Crystal, Symmetry, Method, Volume [Å³ per atom], observed
MnCsF4, "P4/n, No. 85", r2SCAN+U, 16.8, "volume 17.45 Å³/atom (293 K, diffraction)"
HoO2H2Cl, "P21/m, No. 11", r2SCAN+rVV10, 11.4, "volume 11.86 Å³/atom (140 K, diffraction)"